First-principles data

When orthorhombic BeCdZn2Se4 (space group Pmm2, no. 25) is calculated with DFT-r2SCAN, the calculated density is 5.209 g/cm^3, the average nearest-neighbor distance ⟨d_NN⟩ is 2.413 Å, the lattice constant a is 3.961 Å, the unit cell dimension b is 3.962 Å, the lattice constant c is 11.54 Å and the average nearest-neighbor distance at the 4-coordinate Be site is 2.305 Å.
We ran DFT-r2SCAN on pyrite PtN2 (+0.75% uniaxial strain along [001]) and found that its calculated density is 13.15 g/cm^3, its average nearest-neighbor distance ⟨d_NN⟩ is 1.639 Å, its shortest N nearest-neighbour distance is 1.417 Å, its longest N bond length in the first coordination shell is 1.417 Å and its average transverse strain is -0.083 %.
We ran DFT-r2SCAN on tetragonal Be2Hg2ZnS5 (space group I-4m2, no. 119) and found that its calculated density is 5.471 g/cm^3, its average nearest-neighbor distance ⟨d_NN⟩ is 2.283 Å, its lattice constant a is 3.729 Å, its lattice constant c is 28.16 Å and its average nearest-neighbor distance at the 4-coordinate Be site is 2.172 Å.
We ran DFT-PBEsol on Pb3MgS2Se2 (space group R3m) and found that its calculated density is 7.209 g/cm^3, its average nearest-neighbor distance ⟨d_NN⟩ is 2.878 Å, its lattice constant a is 4.116 Å, its lattice constant c is 40.88 Å and its average nearest-neighbor distance at the 6-coordinate Mg site is 2.754 Å.
Experimentally, MoPt (phase not stated) has a density of 15.7 g/cm³ (approximate). We ran DFT-r2SCAN on tetragonal MoPt (space group P4/mmm, no. 123) and found that its calculated density is 15.91 g/cm^3, its average nearest-neighbor distance ⟨d_NN⟩ is 2.711 Å, its lattice constant a is 2.711 Å, its lattice constant c is 4.135 Å and its average nearest-neighbor distance at the 12-coordinate Pt site is 2.783 Å.
When tetragonal LaIn2Al2 (space group I4/mmm, no. 139) is calculated with DFT-r2SCAN, the calculated density is 5.766 g/cm^3, the average nearest-neighbor distance ⟨d_NN⟩ is 2.903 Å, the lattice constant a is 4.535 Å, the lattice constant c is 11.83 Å and the average nearest-neighbor distance at the 5-coordinate In site is 2.761 Å.
In experiments on LaPt3 (Pm-3m), a = 4.074 Å (diffraction). We ran DFT-r2SCAN on LaPt3 (space group Pm-3m) and found that its calculated density is 16.06 g/cm^3, its average nearest-neighbor distance ⟨d_NN⟩ is 2.980 Å, its lattice constant a is 4.215 Å and its average nearest-neighbor distance at the 12-coordinate Pt site is 2.980 Å.
When Ba3MoSe6 (space group C2/m) is calculated with DFT-PBEsol, the calculated density is 5.538 g/cm^3, the average nearest-neighbor distance ⟨d_NN⟩ is 2.705 Å, the lattice constant a is 12.35 Å, the unit cell dimension b is 6.645 Å, the lattice constant c is 8.325 Å and the angle between the a and c axes of the conventional cell is 120.5 °.
When rhombohedral MgLa2SiO6 (space group R-3, no. 148) is calculated with DFT-r2SCAN, the calculated density is 6.399 g/cm^3, the average nearest-neighbor distance ⟨d_NN⟩ is 1.961 Å, the lattice constant a is 5.399 Å, the lattice constant c is 13.14 Å and the average nearest-neighbor distance at the 6-coordinate Si site is 1.796 Å.
When trigonal Sn3TiS2Se3 (space group P3m1, no. 156) is calculated with r²SCAN+rVV10, the calculated density is 5.189 g/cm^3, the average nearest-neighbor distance ⟨d_NN⟩ is 2.601 Å, the lattice constant a is 3.698 Å, the lattice constant c is 19.05 Å and the average nearest-neighbor distance at the 3-coordinate Ti site is 2.470 Å.
When rhombohedral Sn7S2Se2Te3 (space group R-3m, no. 166) is calculated with DFT-r2SCAN, the calculated density is 5.991 g/cm^3, the average nearest-neighbor distance ⟨d_NN⟩ is 3.018 Å, the lattice constant a is 4.327 Å, the lattice constant c is 73.62 Å and the average nearest-neighbor distance at the 6-coordinate Sn site is 3.055 Å.
When K2Mg2PAs (space group P4mm) is calculated with DFT-r2SCAN, the calculated density is 2.498 g/cm^3, the average nearest-neighbor distance ⟨d_NN⟩ is 2.915 Å, the lattice constant a is 4.493 Å, the lattice constant c is 7.666 Å and the average nearest-neighbor distance at the 13-coordinate K site is 3.601 Å.